At the GGA-PBEsol level, the (010) surface plane of monoclinic CaY5Se6 [No. 12] (film 6.0 angstroms in thickness) shows a computed electronic band gap of 0.00 eV.
According to r²SCAN+D3(BJ), the (11-20) surface plane of trigonal MgBeZnTe3 [No. 156] (film 4.2 angstroms in thickness) has a computed electronic band gap of 2.61 eV.
According to HSE, the (10-10) surface plane of rhombohedral Ru5Rh [No. 155] (film 8.1 angstroms in thickness) has a computed electronic band gap of 0.00 eV.
At the GGA-PBEsol level, a (110)-oriented film of Ta8Rh (slab thickness of about 14 Å) shows a computed electronic band gap of 0.00 eV.
At the HSE12 level, monoclinic Nb2Te3 [No. 12] shows a computed electronic band gap of 0.00 eV.
At the HISS level, the (100) surface plane of orthorhombic Cs3VO2S2 [No. 44] (film 9.8 angstroms in thickness) shows a computed electronic band gap of 3.37 eV.
At the GGA-PBEsol level, the (100) surface plane of monoclinic ordered HgS0.6Se0.4 [No. 5] (film 14.2 angstroms in thickness) shows a computed electronic band gap of 0.55 eV.
At the HSEsol level, monoclinic dicesium plutonyl tetrachloride (Cs2PuO2Cl4) [No. 12] shows a computed electronic band gap of 2.84 eV.
At the HSE level, the (101) surface plane of tetragonal Zr4CoAg [No. 124] (film 8.3 angstroms in thickness) shows a computed electronic band gap of 0.00 eV.
At the HSE level, a (110)-oriented film of PdAu8 (t_film ≈ 12 Å, surface ∥ parent {100}_cubic, outermost Au → Pt) shows a computed electronic band gap of 0.00 eV.
At the HSE level, the (11-20) surface plane of hexagonal La2LuScO6 [No. 187] (film 7.5 angstroms in thickness) shows a computed electronic band gap of 4.13 eV.
At the WC level, the (11-20) surface plane of hexagonal V4AuAsN2 [No. 187] (film 6.0 angstroms in thickness) shows a computed electronic band gap of 0.00 eV.
According to HSE12s, the (010) surface plane of monoclinic ScPdAu4 [No. 12] (film 17.3 angstroms in thickness) has a computed electronic band gap of 0.00 eV.
According to GGA-PBEsol, the (110) surface plane of tetragonal V4Fe5Al [No. 123] (film 4.0 angstroms in thickness) (remark: doubtful) has a computed electronic band gap of 0.00 eV.
At the r²SCAN level, V3Mn2Al2 [R-3m] (remark: doubtful) shows a computed electronic band gap of 0.00 eV.
According to HSE, the (110) surface plane of tetragonal ThNiSi [No. 109] (film 10.0 angstroms in thickness) has a computed electronic band gap of 0.00 eV.
According to optPBE-vdW, monoclinic Sc4Pt2CuZn [No. 12] has a computed electronic band gap of 0.00 eV.
According to HSE, the (100) surface plane of orthorhombic strontium dioxide (SrO2) [No. 71] (film 18.9 angstroms in thickness) has a computed electronic band gap of 3.40 eV.
According to r²SCAN+SOC, the (110) surface plane of tetragonal HfPd2Ag [No. 123] (film 12.0 angstroms in thickness) has a computed electronic band gap of 0.00 eV.
At the HISS+SOC level, the (101) surface plane of tetragonal Cs2SeF4Cl2 [No. 87] (film 11.6 angstroms in thickness) shows a computed electronic band gap of 4.40 eV.
According to HSE, the (100) surface plane of orthorhombic barium zinc oxysulfide (BaZnOS) [No. 29] (film 6.2 angstroms in thickness) has a computed electronic band gap of 3.30 eV. When bulk BaZnOS (Cmcm) is measured, the optical gap is 3.9 eV (give or take 0.3, at an unstated temperature, by diffuse-reflectance spectroscopy).
According to r²SCAN+SOC, the (001) surface plane of orthorhombic ScPtAl [No. 62] (film 7.5 angstroms in thickness) has a computed electronic band gap of 0.00 eV.
According to GGA-PBEsol, the (100) surface plane of orthorhombic MgIrP [No. 62] (film 6.4 angstroms in thickness) has a computed electronic band gap of 0.00 eV.
According to HSE, Hf4AuGeN2 [P-6m2] has a computed electronic band gap of 0.00 eV.
At the MS1 level, tetragonal MgCu2SiS4 [No. 121] shows a computed electronic band gap of 2.21 eV. In experiments on MgCu2SiS4 (orthorhombic, Pmn21), the band gap is 3.2 eV.
According to HSE, Heusler ScPd2Al has a computed electronic band gap of 0.00 eV.
According to r²SCAN, monoclinic Y3LuZn4P4O4 [No. 6] has a computed electronic band gap of 1.51 eV.
At the r²SCAN level, the (111) surface plane of cubic Sc6In2N [No. 225] (film 20.6 angstroms in thickness) shows a computed electronic band gap of 0.00 eV.
According to HSE03, the (11-20) surface plane of trigonal RbK2I3 [No. 164] (film 12.6 angstroms in thickness) has a computed electronic band gap of 4.14 eV.
According to HISS, the (110) surface of Ir3PtGa4 [P4/mmm] (10.3 Å film) has a computed electronic band gap of 0.00 eV.
According to r²SCAN, the (110) surface of TiVMoPt [F-43m] (6.5 Å film) has a computed electronic band gap of 0.00 eV.
According to HSE, the (0001) surface plane of trigonal Au3Sb2 [No. 164] (film 8.2 angstroms in thickness) has a computed electronic band gap of 0.00 eV.